| crystal | symmetry | case | functional | remark | magnetic moment per atom [μB/atom] | experiment |
|---|---|---|---|---|---|---|
| FeRh4 | I4/mmm | (001) surface, 9.2 Å film | DFT-r2SCAN | not the ground state; doubtful | 0.37 | - |
| FeCo3 | R-3m | - | PBEsol+SOC | - | 1.79 | - |
| SmCuPb | Cmc21 | - | DFT-r2SCAN | - | 1.85 | - |
| Zr2CrN3 | Immm | - | optPBE-vdW | - | 0.40 | - |
| (10-10)-oriented Ti3Pd4In2 surface | P-3m1 | 11.5 Å film | DFT-PBEsol | - | 0.12 | - |
| VSn4Se10 | C2/m | sheet, 2 layers | HSE06+D3(BJ) | doubtful: the cells may differ in a second way, such as a distortion that only some of them made, so their differences needn't come from the stated change | 0.07 | - |
| Fe2Ir4Pt3 | C2/m | - | DFT (LDA) | not the ground state | 0.57 | - |
| Cu2ZrF8 | I422 | - | HISS | - | 0.18 | - |
| Mn3Ge | R-3m | - | PBEsol+SOC | - | 1.78 | Mn3Ge (D0_22, I4/mmm): saturation moment per atom 0.23 μB (298 K, composition Mn3.4Ge) |
| Rh2CoAl3 | P4/mmm | (110) surface, 8.3 Å film | DFT-HSE06 | - | 0.16 | - |
| MnSbTe | P3m1 | sheet, 1 layer | rev-vdW-DF2+SOC | - | 0.90 | - |
| B1 plutonium antimonide | - | - | DFT-HSE06 | doubtful: the cells may be in different spin or electronic states, so their differences needn't come from the stated change | 2.53 | saturation moment per atom 0.34 μB (single crystal, 5 K, SQUID magnetization) |
| CrPd2Au | P4/mmm | - | optB86b-vdW | - | 0.84 | - |
| (100)-oriented Co3Pt3Ni2 surface | Immm | 7.3 Å film | DFT-PBEsol | - | 1.03 | - |
| (110)-oriented Cs2InCrI6 surface | Fm-3m | 12.5 Å film | DFT-PBEsol | not the ground state | 0.30 | - |
| HoNiGe2 | Cmcm | - | TASK | - | 0.92 | - |
| (100)-oriented MgMnSi surface | P4/nmm | 3.8 Å film | DFT-PBEsol | - | 0.95 | - |
| (110)-oriented Mn2Fe3Co2 surface | C2/m | 7.6 Å film | DFT-HSE06 | - | 3.03 | - |
| (100)-oriented zircon-type ytterbium vanadate surface | - | 10.5 Å film | DFT (LDA) | - | 0.17 | - |
| Co2PdNi6 | C2/m | - | r2SCAN+SOC | - | 0.92 | - |
| (110)-oriented MnCu2In surface | Fm-3m | 8.6 Å film | DFT-r2SCAN | - | 1.06 | - |
| (110)-oriented RbCrCl3 surface | C2/c | 12.0 Å film | r2SCAN+rVV10 | not the ground state | 0.80 | - |
| Hf2CoNi6 | - | (001) film, about 12 Å thick (on the ordered crystal's own axes), with Pd for the outermost Ni | DFT-PBEsol | - | 0.12 | - |
| (100)-oriented FeIr2 surface | C2/m | 14.0 Å film | DFT-PBEsol | not the ground state | 0.75 | - |